DFT results

compound & space group & method & average volume per atom [A^3/atom] & measured \\
\hline
PrCuSb2 & P4/nmm & r2SCAN & 24.3 & - \\
Cu$_{3}$P$_{8}$SiSn$_{3}$Zn & C2 & PET-MAD-S 1.6 (machine-learned potential) & 20.6 & - \\
cesium magnesium thallium fluoride CsMgTlF$_{4}$ & I4mm & SevenNet-l3i5+D3(BJ) (machine-learned potential) & 18.0 & - \\
Co-Ag-Cu compound Co$_{3}$AgCu$_{2}$ & P3m1 & r2SCAN & 12.2 & - \\
chalcopyrite zinc tin diarsenide & - & r2SCAN & 25.2 & volume 25.04 Å³/atom (diffraction) \\
Ir-In compound IrIn & C2/m & PBEsol & 18.0 & - \\
YLuCl3F3 & Fmm2 & r2SCAN & 26.6 & - \\
Ti-V-Mo-Pd compound Ti$_{3}$VMo$_{4}$Pd$_{4}$ & I4mm & r²SCAN-L & 15.4 & - \\
tantalum nickel boride TaNiB & Cmcm & WC & 10.9 & - \\
Ta5Mo & Cmmm & r2SCAN & 17.6 & - \\
MoS$_{4}$Te$_{4}$W$_{3}$ & Cm & rVV10 & 23.3 & - \\
magnesium beryllium carbide MgBeC & F-43m & r2SCAN & 9.9 & - \\
Mg3Y2Au2 & Cmmm & r2SCAN & 24.1 & - \\
ZnSnSb$_{2}$ (zinc tin antimonide) & I-42d & GAM & 34.6 & - \\
Au3In2Sb2 & P-1 & SevenNet-l3i5 (machine-learned potential) & 24.8 & - \\
Mg-Sc-Cu-Ni compound MgSc$_{5}$CuNi$_{5}$ & Cm & r2SCAN & 15.5 & - \\
Mo2RhNi & Pmmm & r²SCAN+rVV10 & 13.6 & - \\
Sc2Au3In & P-3m1 & PET-OMat-S (machine-learned potential) & 19.8 & - \\
Cd$_{2}$ORb$_{2}$SSe & P-1 & PBEsol & 25.7 & - \\
MnPd4Al5 & P4/mmm & SevenNet-0 (machine-learned potential) & 14.3 & - \\
Nb$_{2}$O$_{5}$ (niobia) & P2$_{1}$/m & rev-vdW-DF2 & 12.7 & Nb2O5 (C2/c): volume 11.91 Å³/atom (diffraction) \\
AgCu$_{3}$Hg$_{2}$Sn$_{2}$Te$_{8}$ & C2 & PET-MAD-S 1.6 (machine-learned potential) & 31.3 & - \\
Ca-Pd-Au compound Ca$_{3}$Pd$_{2}$Au & Cmmm & r²SCAN+SOC & 22.1 & - \\
potassium lithium silver selenide K$_{4}$LiAg$_{3}$Se$_{4}$ & I-42m & LDA & 23.4 & - \\